At the MACE-MPA-0 (machine-learned potential) level, ordered SrCaMgSb1.5As0.5 [Cm] shows an elastic Debye temperature of 247.3 K.
According to DFT-r2SCAN, Sr [Fm-3m] has a shear modulus (Hill average) of 5.87 GPa, a Young's modulus (Hill average) of 15.17 GPa, an elastic constant C11 of 15.17 GPa, an elastic constant C12 of 10.58 GPa, an elastic constant C44 of 10.81 GPa and a Poisson's ratio (Hill average) of 0.291. As measured, it has a shear modulus of 6.03 GPa (α (A1), 298 K), a Young's modulus of 15.7 GPa, a C11 of 17 GPa (from measured phonon spectra), a C12 of 12.04 GPa (from measured phonon spectra), a C44 of 9.9 GPa (from measured phonon spectra) and a Poisson's ratio of 0.28 (fcc, polycrystal).
According to DFT-PBEsol, TaW4Mo [Cmm2] has a resistivity at 300 K of 5.8 μΩ cm.
According to DFT-PBEsol, Pb6S5Se [C2/m] has a lowest optical phonon at the zone centre (negative if imaginary) of 45.99 cm⁻¹.